Computed values

Task: estimate the DFT (r2SCAN) result for Zn$_{2}$NiSc$_{3}$ (P$\bar{3}$m1) (at 9 GPa).
Answer: average volume per atom 16.1 Å3/atom

Task: estimate the DFT (r2SCAN) result for CoFe$_{2}$Mn$_{3}$ (Pm) (remark: doubtful).
Answer: average volume per atom 13.2 Å3/atom

Q: What does SevenNet-l3i5 (machine-learned potential) give for Zn$_{3}$Pb$_{3}$S$_{2}$Se$_{4}$ (Cm)?
A: The average volume per atom is 29.4 Å3/atom.

Task: estimate the PET-OMat-S (machine-learned potential) result for SnGa$_{2}$Pt$_{2}$ (P$\bar{3}$m1).
Answer: average volume per atom 18.8 Å3/atom

Q: What does DFT (PBEsol) give for CdPb$_{5}$SeTe$_{5}$ (P3m1)?
A: The directional harmonic mean hole mass ⟨1/m$_{h}$*⟩⁻¹ is 0.185 m_e.

Task: estimate the HSE06+D3 result for Nb$_{2}$O$_{5}$ (P$\bar{1}$) (at 4 GPa).
Answer: CBM effective mass 1.00 m_e
When Nb2O5 (phase not stated) at ambient pressure is measured, the electron mass is 3 m_e (density-of-states).

Q: What does DFT (r2SCAN) give for Sr4N2HBr (R-3m)?
A: The calculated band-gap energy is 2.26 eV.

Task: estimate the PET-OMat-S (machine-learned potential) result for TaV2Ni6Hg3 (Cmmm).
Answer: bulk elastic modulus 144 GPa

Task: estimate the DFT (r2SCAN) result for cubic SnK$_{2}$Cl$_{6}$.
Answer: average volume per atom 27.8 Å3/atom
As measured, SnK2Cl6 (Fm-3m) has a volume of 27.45 Å³/atom (diffraction).

Task: estimate the optPBE-vdW result for Al5PtPd2 (I4/mmm) (on the lattice of Al5PtNi2).
Answer: density of states within about 0.2 eV of the Fermi energy 0.204 states/eV per atom

Q: What does PET-OMat-S+D3(BJ) (machine-learned potential) give for CdBaNaSb (F$\bar{4}$3m)?
A: The arithmetic mean of the Voigt and Reuss shear moduli is 10.87 GPa, the VRH Young's modulus is 28.66 GPa, the elastic stiffness c11 is 41.60 GPa, the elastic stiffness c12 is 18.52 GPa, the elastic stiffness c44 is 10.45 GPa and the Hill-averaged Poisson ratio is 0.318.

Q: What does MGGAC give for Ni$_{12}$Pt$_{3}$Fe (P4/mmm) (at 8 GPa)?
A: The magnetization M is 0.82 μ_B/atom.

Q: What does SCAN+rVV10 give for CuRb$_{4}$CsSb$_{2}$ (R$\bar{3}$m)?
A: The calculated smallest direct gap is 1.379 eV.

Task: estimate the SCAN+rVV10 result for C$_{18}$H$_{10}$I$_{2}$N$_{2}$O$_{4}$ (P2$_{1}$/c) (remark: doubtful: it relaxed to a cell whose proportions differ from the given one's by over 8%).
Answer: calculated band-gap energy 0.19 eV

Task: estimate the hybrid DFT (HSE06) result for ReHfS$_{2}$Se$_{2}$ (P$\bar{3}$m1).
Answer: maximum site-projected spin moment 2.339 Bohr magnetons

Q: What does r2SCAN+rVV10 give for SnZr$_{2}$Se$_{6}$ (C2/m)?
A: The directional harmonic mean hole mass ⟨1/m$_{h}$*⟩⁻¹ is 0.461 m_e.